Computed values

Crystal	Space group	Method	Mean atomic volume [Å3/atom]	expt.
In2Cu3SnSb3	#8	PET-MAD-S 1.6 (machine-learned potential)	22.3	-
LiTiHf2O6	#87	r2SCAN meta-GGA	10.0	-
SrBi2O6	#162	r2SCAN meta-GGA	16.1	volume 15.77 Å³/atom (diffraction)
ordered Sc0.5Al0.5N	#8	LAK	10.1	-